How well do first-principles methods describe CsCl-type CeMg?

Lattice constant a: calculated: GGA-PBE 3.847 Å | experiment: 3.899 Å (CsCl type, 298 K); 3.9 Å (CsCl type); 3.91 Å (CsCl type, 298 K)
Volume: calculated: LDA 26.08 Å³/atom; PET-OMat-S (machine-learned potential) 27.98 Å³/atom; GGA-PBE 28.47 Å³/atom | experiment: 29.61 Å³/atom (diffraction)
Formation energy: calculated: GGA-PBE 0.068 eV/atom | experiment: -16.1 kJ/mol, or -0.0834 eV/atom (formation enthalpy, cubic, 298 K); -16 kJ/mol, or -0.0829 eV/atom (formation enthalpy, β); -16.108 kJ/mol, or -0.083474 eV/atom (formation enthalpy, 298 K); -3.85 kcal/mol, or -0.0835 eV/atom (formation enthalpy, CsCl type, 298 K)
Band gap: calculated: LDA 0.00 eV; GGA-PBE 0.00 eV; SCAN 0.00 eV | experiment: 0 eV (CsCl type, a metal, no gap)